Calculated properties

rubidium iron molybdate (RbFeMo2O8) (space group P-3m1) / r²SCAN+U / largest spin moment within a sphere 4.05 μB; vs lab value: RbFeMo2O8 (P-3): ordered moment = 3.9 μB (for Fe)